Simulation summary

PbZnTe2 (space group R-3m), external pressure of 1.5 GPa | DFT-r2SCAN | density of states within about 0.2 eV of the Fermi energy 0.123 states/eV per atom
BaPd2S4 (space group P21/m), +1.6% biaxial strain in the (001) plane | PET-OMat-S (machine-learned potential) | mean atomic volume 23 A^3/atom
Mg2SnO4 (space group C2/m), -0.75% uniaxial strain along [100] | DFT-HSE06 | mean atomic volume 12 A^3/atom
Cs2YInI6 (space group P4/mmm) | MACE-MPA-0 (machine-learned potential) | ΔE_f -1.4 eV/atom
AuCrTe2 (space group Cm), on the lattice of AgCrTe2 | N12 | density of states within about 0.4 eV of the Fermi energy 0.379 states/eV per atom | maximum atom-resolved spin moment 2.878 Bohr magnetons
Pb2Zn2SSe3 (space group P3m1) | PET-OMAD-S (machine-learned potential) | mean atomic volume 28 A^3/atom
CrFeH (space group Pmma) | PET-MAD-S 1.6 (machine-learned potential) | mean atomic volume 8 A^3/atom
HfNbCSi (space group R3m) | MACE-MPA-0 (machine-learned potential) | ΔE_f -0.6 eV/atom
TmAgSe2 (space group P-421m) | DFT-PBEsol | density 7.749 g/cm^3 | average nearest-neighbor distance 2.700 angstrom | lattice parameter a 6.677 angstrom | c lattice constant 4.179 angstrom | mean bond length between the Se site and its 5 nearest neighbours 2.764 angstrom; vs lab value: TmAgSe2 (orthorhombic, AgErSe2 type, P212121): density 7.35 g/cm³ (X-ray density)
CSe2 (space group P-3m1) | DFT (LDA) | mean atomic volume 16 A^3/atom
CoMoAs2 (space group P63/mmc) | DFT-PBEsol | mean atomic volume 15 A^3/atom
Sc6O (space group P-31m) | MS2 (remark: doubtful: it includes the strain energy of another functional's geometry) | ΔE_f -0.9 eV/atom
MgCuSSe (space group R3m) | SevenNet-0 (machine-learned potential) | Hill-averaged shear modulus G_H 9.36 GPa | modulus of elasticity (Hill average) 26.49 GPa | C11 68.65 GPa | C12 44.86 GPa | C13 42.04 GPa | C33 77.19 GPa
InGaAl5As7 (space group R3m) | DFT-r2SCAN | electron effective mass m* 0.12 m_0
RbBrI6 (space group R-3m) | DD-RSH-CAM | calculated energy band gap 2.2 eV
SiGeO4 (space group Cmmm) | DFT-r2SCAN | mean atomic volume 9 A^3/atom
Pb4Ge7C5 (space group Pm) | optB86b-vdW | density of states within about 0.4 eV of the Fermi energy 0.286 states/eV per atom
C14 Laves phase TiCr2, external pressure of 9 GPa | DFT-PBEsol | mean atomic volume 12 A^3/atom; vs lab value: TiCr2 (P63/mmc) at ambient pressure: volume 14.05 Å³/atom (diffraction)
NbWCu2Rh2 (space group Imm2) | TM | density of states within about 0.2 eV of the Fermi energy 1.011 states/eV per atom
Tl3MnCl5 (space group I4/mcm) | DFT-r2SCAN | calculated energy band gap 3.2 eV
cobalt distannide (CoSn2) (space group I4/mcm), uniaxial [100] strain of +3% | DFT-r2SCAN | mean atomic volume 18 A^3/atom; vs lab value: unstrained CoSn2 (I4/mcm): volume 18.42 Å³/atom (diffraction)
V3Ag (space group Pm-3m) | DFT (LDA) | mean atomic volume 14 A^3/atom
pyrochlore Sc2Si2O7 (space group Fd-3m) | DFT (LDA) | mean atomic volume 9 A^3/atom; vs lab value: Sc2Si2O7 (C2/m): volume 11.47 Å³/atom (diffraction)
Li4HF3 (space group Pm-3m), uniaxial [111] strain of +1.5% | DFT-HSE06 | mean atomic volume 8 A^3/atom